- Cu2O (Pn-3m), -3% uniaxial strain along [111]: PET-MAD-S 1.6 (machine-learned potential) mean atomic volume 13 A^3/atom; vs lab value: unstrained Cu2O (Pn-3m): volume = 12.97 Å³/atom (diffraction)
- cubic KZn2 (Fd-3m): SevenNet-0 (machine-learned potential) mean atomic volume 24 A^3/atom
- cubic Ba2SrIrO6 (Fm-3m): MACE-MPA-0 (machine-learned potential) (remark: not the ground state) mean atomic volume 16 A^3/atom; vs lab value: Ba2SrIrO6 (R-3m): volume = 15.63 Å³/atom (298 K, diffraction)
- Pt4GeV (P-6m2): r2SCAN meta-GGA mean atomic volume 15 A^3/atom
- trigonal SnGe2Se3 (P-3m1), (0001) biaxial strain, ε = +1%: AM05 mean atomic volume 23 A^3/atom
- VPtTe4 (P2/m): PBE+D3(BJ) mean atomic volume 25 A^3/atom
- SrAl2ZrO6 (R32): GGA-PBEsol mean atomic volume 10 A^3/atom
- cubic zirconia: SevenNet-0+D3(BJ) (machine-learned potential) mean atomic volume 11 A^3/atom; vs lab value: volume = 11.34 Å³/atom (diffraction)
- cubic Na2YAgBr6 (Fm-3m): GGA-PBEsol mean atomic volume 33 A^3/atom
- SnSSe (Cm): MACE-MPA-0 (machine-learned potential) mean atomic volume 26 A^3/atom
- monoclinic NbVWSe8 (Cm): GGA-PBEsol mean atomic volume 29 A^3/atom
- monoclinic Sn4S2SeTe (C2/m), (100) biaxial strain, ε = +0.5%: GGA-PBEsol mean atomic volume 26 A^3/atom
- tetragonal Ti2Pt2GeSi (P-4m2): PET-OMat-S (machine-learned potential) mean atomic volume 17 A^3/atom
- tetragonal Na2La2Si3O10 (I4/mmm): SevenNet-l3i5+D3(BJ) (machine-learned potential) mean atomic volume 11 A^3/atom
- rhombohedral ordered Cs0.5K0.5Cl (R-3m): GGA-PBE mean atomic volume 38 A^3/atom
- rhombohedral LiICl2 (R-3m): PBEsol+D3(BJ) mean atomic volume 29 A^3/atom